Simulation summary

Calculations on C₁₀H₁₁BrO (space group #4) with r2SCAN+rVV10 yield a mean atomic volume of 9.4 Å³ per atom. As measured, it has a volume of 9.86 Å³/atom (100 K, diffraction).
Calculations on C13H17ClN4O3 (space group P-1) with r2SCAN+rVV10 yield a mean atomic volume of 8.8 Å³ per atom.
Calculations on Sr2TaMoO6 (space group P21/c) with r2SCAN+U yield a mean atomic volume of 13.1 Å³ per atom.
With r²SCAN, we obtain for SrAgRhF6 (space group P312) a mean atomic volume of 15.9 Å³ per atom.
Calculations on BaPd₃P₂ (space group #12) with r²SCAN yield a mean atomic volume of 19.6 Å³ per atom.
With r²SCAN, we obtain for La₂Cu₂In₃ (space group #12) a mean atomic volume of 23.7 Å³ per atom.
With r²SCAN, we obtain for Ti₂NiCu (space group #25) a mean atomic volume of 13.7 Å³ per atom.
With r²SCAN, we obtain for Sn₂B₂O₅ (space group #1) a mean atomic volume of 13.0 Å³ per atom.
Calculations on Na₃ScI₄Br₂ (space group #5) with r2SCAN+rVV10 yield a mean atomic volume of 33.8 Å³ per atom.
With r²SCAN, we obtain for MnAl6 (space group Cmcm) a mean atomic volume of 15.2 Å³ per atom.
Calculations on CsTlSbF₅ (space group #63) with r²SCAN yield a mean atomic volume of 20.5 Å³ per atom.
Calculations on Ca₂Ru₃Ir₂B₄ (space group #69) with r²SCAN yield a mean atomic volume of 13.8 Å³ per atom.
With r2SCAN+rVV10, we obtain for CsTmMnTe₃ (space group #63) a mean atomic volume of 35.4 Å³ per atom.
Calculations on Mg₂FeIr₅Si₂ (space group #127) with r²SCAN yield a mean atomic volume of 14.7 Å³ per atom.
Calculations on Y₃ZnGa₂ (space group #123) with r²SCAN yield a mean atomic volume of 22.6 Å³ per atom.
Calculations on Ti₇Co₆ (space group #166) with r²SCAN yield a mean atomic volume of 13.2 Å³ per atom.
With r²SCAN, we obtain for HfNb₂B₄ (space group #71) a mean atomic volume of 10.8 Å³ per atom.
With r2SCAN+rVV10, we obtain for Ba2PbUS6 (space group C2/m) a mean atomic volume of 28.2 Å³ per atom.
With r²SCAN, we obtain for RhIrPdPt (space group R3m) a mean atomic volume of 14.5 Å³ per atom.
Calculations on TlAgUS₃ (space group #63) with r2SCAN+rVV10 yield a mean atomic volume of 24.4 Å³ per atom.
With r²SCAN, we obtain for SrCdGa₄O₈ (space group #44) a mean atomic volume of 13.2 Å³ per atom.
Calculations on Fr₂NaGaF₆ (space group #166) with r²SCAN yield a mean atomic volume of 17.6 Å³ per atom.
Calculations on Ni₄Pd₅Ag (space group #123) with r²SCAN yield a mean atomic volume of 13.5 Å³ per atom.
With r2SCAN+rVV10, we obtain for C₁₆H₁₀CoN₁₂ (space group #12) a mean atomic volume of 11.2 Å³ per atom. In the lab, it shows a volume of 11.77 Å³/atom (293 K, diffraction).